Simulation summary

AlY3C3 (No. 51) was studied in r2SCAN+rVV10, where its specific surface energy of the easiest face in its most favourable termination equals 1.20 J/m^2 and its Φ (lowest-energy face, lowest-energy termination) equals 3.44 eV.
Within HSE06, In3Ru (No. 136) is found to have a calculated lowest direct bandgap of 1.08 eV and a calculated electronic band gap Eg with SOC included of 0.54 eV.
AlWSi(2-1-12) surface (No. 153) was studied in LDA, where its surface energy σ equals 2.60 J/m^2.
Within r2SCAN+D4, Bi3O2Se3 (No. 139) is found to have a V/N of 22.6 Å³/atom.
ZnNi9O10 (P-1) was studied in r2SCAN+U+rVV10, where its maximum on-site magnetic moment equals 1.67 Bohr magnetons, its magnetic polarization J equals 0.13 T and its ferromagnetic stabilization energy relative to the lowest competing magnetic order equals -99 meV per magnetic atom.
Within r2SCAN, Hg2MgTe3(010) surface (No. 9) is found to have a r2SCAN E_ads(CH4, molecular) of -0.14 eV.
A neutral Ni vacancy in Ti4Ni15O24 (No. 164) (Ni-rich) was studied in r2SCAN+U, where its E_form equals 4.07 eV.
trinickel silicide (No. 82) was studied in r2SCAN, where its incompressibility equals 212 GPa.
Pr2VO8As(100) surface (No. 119) was studied in the study of adsorption in HSE06+D4 (starting from r2SCAN's structures), where its OH adsorption energy (HSE06+D4) equals 2.11 eV.
Within r2SCAN, Co3Mn4(14-50) surface (No. 148) is found to have a surface energy σ of 2.35 J/m^2.
When V10SrO15 (Cmce) is measured, the volume is 10.29 Å³/atom (diffraction). V10SrO15 (No. 64) was studied in r2SCAN+U, where its V/N equals 10.7 Å³/atom.
Within r2SCAN, 1:2 ordered perovskite barium magnesium tantalate is found to have a magnetic moment of 0.00 Bohr magnetons per atom.
Within r2SCAN+rVV10, CoLiAs (No. 129) is found to have an elongation of the equilibrium crystal shape of 1, an equilibrium morphology flatness of 2.12, a proportion of the equilibrium particle surface occupied by the dominant facet type of 42 %, an average surface energy γ_avg of the Wulff particle of 0.988 J/m^2, a 5 nm particle formation energy of -0.336 eV per atom and an ECS sphericity of 0.86.
Within r2SCAN, Ag2In2TeSe3 (C2) is found to have a density ρ of 5.70 g/cm^3, an energy relative to competing phases of 7 meV/atom and a cohesive energy of 3.04 eV per atom.
Interstitial Ne in YTaPt6 (P4/mmm) was studied in r2SCAN, where its Eb of one added Ne atom equals -6.65 eV, its change in cell volume induced by one extra neon atom equals 19.6 Å3 and its net spin moment change of the simulation cell after inserting one neon atom equals 0.00 Bohr magnetons.
Within r2SCAN, CuEr4S3 (No. 221) is found to have a V/N of 20.8 Å³/atom.
Zr5Se8 (No. 12) was studied in r2SCAN, where its average surface energy γ_avg of the Wulff particle equals 0.422 J/m^2, its proportion of the equilibrium particle surface occupied by the dominant facet type equals 66 %, its equilibrium morphology flatness equals 1.07, its elongation of the equilibrium crystal shape equals 1.26, its ECS sphericity equals 0.83 and its 5 nm particle formation energy equals -1.485 eV per atom.
CdAgTlTe3(31-1) surface (No. 8) was studied in r2SCAN+rVV10, where its surface energy σ equals 0.36 J/m^2.
Within r2SCANh, Ag8MnAs7Se16 (P-1) is found to have a ΔEf of -0.16 eV per atom.
Within r2SCAN, Ta4SiTe4 (Pbam) is found to have an incompressibility of 21 GPa.
Within r2SCAN, CrTiVTe4 (Cm) is found to have a maximum on-site magnetic moment of 3.41 Bohr magnetons, a magnetic polarization J of 0.46 T, a magnitude of the spin polarisation of the Fermi-level density of states of 99 % and a ferromagnetic stabilization energy relative to the lowest competing magnetic order of 12 meV per magnetic atom.
lanthanum vanadate (No. 14) was studied in HSE06, where its ΔEf equals -3.13 eV per atom.
In experiments on Sr3Al2O6 (Pa-3), the band gap is 6.3 eV. Within HSE06, Sr3Al2O6 (I4/mmm) is found to have a calculated lowest direct bandgap of 3.86 eV and a calculated electronic band gap Eg with SOC included of 3.65 eV.
BiTeSe (No. 12) was studied in HSE06 with spin-orbit coupling, where its calculated VBM–CBM gap equals 0.30 eV.